MnZn [Pm-3m] by DFT (r2SCAN) (remark: not the ground state; doubtful) → volume per atom 14 Å3/atom; vs measured: volume = 14.47 Å³/atom (diffraction)
Ti4VCN4 [R3m] by SevenNet-l3i5 (machine-learned potential) → volume per atom 10 Å3/atom
SnSi5C2Ge4 [Pm], -1.5% (001) biaxial strain, out-of-plane dimension fixed by WC (remark: doubtful) → density of electronic states g(E) within roughly 0.4 eV on either side of the Fermi level 0.203 states/eV per atom
Ba2TiPbO6 [Fm-3m] by MACE-MPA-0 (machine-learned potential) → aggregate compressional wave velocity V_P 5.662 km s⁻¹, speed of sound (shear waves, polycrystal) 3.197 km s⁻¹, Debye temperature derived from elastic moduli 432.9 K
AlBNAs [Pmm2] by DFT (LDA) → calculated bandgap 0.0 eV
bismuth sesquioxide [P-3m1] by RPBE → volume per atom 16 Å3/atom; vs measured: Bi2O3 (P-421c): volume = 16.91 Å³/atom (diffraction)
In2AlN3 [C2/m] by DFT-PBE → calculated E_g (direct) 1.007 eV
AuBe5-type HfNi5, +1.5% [110] uniaxial strain by DFT-PBE → volume per atom 12 Å3/atom
MgZn3O4 [Pmm2], -0.8% [100] uniaxial strain by DFT-PBE → total energy per atom referenced to zero strain 0.311 meV atom⁻¹, uniaxial tensile stress (negative in compression) -0.951 GPa
La2SO6 [C2/c] by DFT-PBE → calculated bandgap 4.8 eV; vs measured: band gap = 5.3 eV (monoclinic)
SrZrO3 [R3m] by DFT-PBEsol (remark: without LO-TO splitting) → highest phonon wavenumber at q = 0 (without LO–TO splitting) 574 cm^-1
Pt2GeSi [P4/mmm], at 2 GPa by DFT (r2SCAN) → volume per atom 15 Å3/atom
GeSi3 [P-4m2], (001)-plane biaxial strain: -1.5% by hybrid DFT (HSE06) → calculated E_g (direct) 1.351 eV
Ga2InP3 [P3m1] by DFT-PBEsol (remark: doubtful) → static dielectric constant ε_0 14
EuZn3Sn8 [I4_1/amd] by PBE+U → largest on-site spin moment 6.770 Bohr magnetons
PbSnNb2O6 [P4/mmm], (100)-plane biaxial strain: +0.8% by DFT-PBE → density of electronic states g(E) within roughly 0.2 eV on either side of the Fermi level 0.414 states/eV per atom
NbWO5 [Amm2] by WC → volume per atom 14 Å3/atom
AgAlSSe [R3m], (0001)-plane biaxial strain: -1.5% by DFT-PBE → strain perpendicular to the (0001) plane 1.394 %
Hf2TiGeSi4 [Pm] by DFT (r2SCAN) → density of electronic states g(E) within roughly 0.2 eV on either side of the Fermi level 0.413 states/eV per atom
CaLa2ZrO6 [P21/c] by DFT-PBEsol (remark: doubtful) → electron band mass 1.08 m_e
AlVC2 [P3m1] by PW91 → density of electronic states g(E) within roughly 0.2 eV on either side of the Fermi level 0.212 states/eV per atom
WMoO6 [P4/n] by DFT-PBE → volume per atom 14 Å3/atom
GaIn5P3As3 [P3m1] by DFT-PBEsol → elastic stiffness constant C44 25.08 GPa, VRH Poisson's ratio 0.291, empirically predicted hardness H_V 4.524 GPa, aggregate compressional wave velocity V_P 4.444 km s⁻¹, speed of sound (shear waves, polycrystal) 2.414 km s⁻¹, Debye temperature derived from elastic moduli 271.1 K
LiW3S6 [P-3m1] by GFN1-xTB (tight binding) → elastic stiffness constant C33 97.83 GPa, elastic stiffness constant C44 28.89 GPa, VRH Poisson's ratio 0.257